Calculated properties

CaSnF$_{6}$ (space group Fm$\bar{3}$m) by r2SCAN+U → volume per atom 18.7 Å³/atom
GdZrTl (space group P6$_{3}$/mmc) by GGA-PBE → magnetic moment per atom 2.87 μB/atom
NaTm$_{2}$AgTe$_{4}$ (space group C2/m) by HSEsol → volume per atom 28.6 Å³/atom
Li2OsVO6 (space group R3) by r2SCAN+U → largest atomic magnetic moment 1.02 μB, magnetization 0.00 T, ferromagnetic stabilization energy relative to the lowest competing magnetic order -106 meV per magnetic atom
TiCrB (space group P$\bar{6}$2m), non-spin-polarized by r²SCAN → volume per atom 10.9 Å³/atom
Lu$_{2}$NbO$_{5}$(OH) (space group P1) by r²SCAN → density 7.43 g cm⁻³, signed distance to the hull of all other phases (positive above) 45 meV atom⁻¹, atomization energy per atom 6.59 eV/atom
Pb2CdF6 (space group P21/c) by GGA-PBE → magnetic moment per atom 0.00 μB/atom
Be2V3F13 (space group R-3m) by r2SCAN+U (remark: the magnetic order is undecided) → magnetic moment per atom 0.33 μB/atom
CsPt4Sb2 (space group I4/mmm) by r2SCAN+rVV10 → density 9.79 g cm⁻³, atomization energy per atom 4.50 eV/atom, Fermi-level density of states 0.513 per eV per atom
KRu(CO$_{3}$)$_{2}$ (space group R$\bar{3}$) by r²SCAN → largest atomic magnetic moment 0.64 μB, magnetization 0.00 T, ferromagnetic stabilization energy relative to the lowest competing magnetic order -7.3 meV per magnetic atom
RhAl$_{2}$ (space group Pnma) by r²SCAN → density 5.97 g cm⁻³, signed distance to the hull of all other phases (positive above) 49 meV atom⁻¹, atomization energy per atom 5.04 eV/atom, Fermi-level density of states 0.27 per eV per atom
AgCuB$_{2}$Se$_{4}$ (space group I$\bar{4}$) by HSEsol → volume per atom 17.6 Å³/atom
Ac$_{2}$MgO$_{4}$ (space group Cmce) by HSE → volume per atom 14.6 Å³/atom
HfVF$_{6}$ (space group Fm$\bar{3}$m) by r2SCAN+rVV10 → largest atomic magnetic moment 2.24 μB, magnetization 0.00 T, ferromagnetic stabilization energy relative to the lowest competing magnetic order -4 meV per magnetic atom
RbScCrF$_{6}$ (space group P4mm) by r2SCAN+U → volume per atom 16.3 Å³/atom
FeCoBeSi (space group P4/nmm) by GGA-PBE → largest atomic magnetic moment 0.28 μB, magnetization 0.08 T, spin polarization ratio at the Fermi energy (absolute value) 38 %, ferromagnetic stabilization energy relative to the lowest competing magnetic order 2 meV per magnetic atom
LuB$_{3}$O$_{6}$ (space group Pca2$_{1}$) by r²SCAN → magnetic moment per atom 0.00 μB/atom
AuIn$_{2}$ (space group Fm$\bar{3}$m) by r²SCAN → formation enthalpy -0.31 eV/atom; vs measured: formation enthalpy = -18 kcal/mol (298.15 K)
Li$_{3}$Mn$_{4}$O$_{8}$ (space group Cm) by a learned potential, on a structure that the potential relaxed and DFT didn't → volume of the MLFF-optimized structure without DFT optimization 9.84 Å³/atom, MLIP formation energy (MLIP-relaxed structure, no DFT relaxation) -2.082 eV/atom, MLIP energy above competing phases (MLIP-relaxed structure, no DFT relaxation) 80 meV atom⁻¹
LuHCl$_{2}$ (space group P6$_{3}$/mmc) by rev-vdW-DF2 → volume per atom 18.5 Å³/atom
HgSc₂O₄ (space group Fd3̄m) by GGA-PBE → formation enthalpy -2.58 eV/atom
Na$_{5}$Bi$_{4}$Se$_{9}$ (space group C2/m) by r²SCAN (remark: the magnetic order is undecided) → largest atomic magnetic moment 0.09 μB, magnetization 0.01 T, spin polarization ratio at the Fermi energy (absolute value) 12 %, ferromagnetic stabilization energy relative to the lowest competing magnetic order 3 meV per magnetic atom
MgAl$_{2}$SiAs$_{4}$ (space group Cmc2$_{1}$) by r²SCAN → density 3.64 g cm⁻³, signed distance to the hull of all other phases (positive above) 38 meV atom⁻¹, atomization energy per atom 3.62 eV/atom
simmonsite Na$_{2}$LiAlF$_{6}$ by PBE0 → volume per atom 10.6 Å³/atom; vs measured: volume = 10.63 Å³/atom (293 K, diffraction)
Fe2VO5 (space group C2/c) by PBE+U → largest atomic magnetic moment 3.88 μB, magnetization 0.00 T, ferromagnetic stabilization energy relative to the lowest competing magnetic order -86 meV per magnetic atom
K2NaNiF6 (space group I4/mmm) by r2SCAN+U → formation enthalpy -2.67 eV/atom
LaSbO$_{4}$ (space group P2/c) by r²SCAN → magnetic moment per atom 0.00 μB/atom
La$_{2}$ZnVO$_{6}$ (space group P2$_{1}$/c) by r2SCAN+U → largest atomic magnetic moment 0.78 μB, magnetization 0.10 T, ferromagnetic stabilization energy relative to the lowest competing magnetic order 1 meV per magnetic atom
Mo$_{4}$CrGeB$_{2}$ (space group I4/mcm), non-spin-polarized by r²SCAN → volume per atom 12.3 Å³/atom
Hg$_{9}$O$_{6}$Br$_{2}$ (space group P1) by r2SCAN+D4 → magnetic moment per atom 0.00 μB/atom
Hg$_{2}$GeSe$_{4}$ (space group I$\bar{4}$) by r2SCAN+rVV10 → calculated band gap 0.77 eV; vs measured: band gap = 1.17 eV (powder, UV-vis diffuse reflectance)
PbO2 (space group P321) by GGA-PBE → magnetic moment per atom 0.00 μB/atom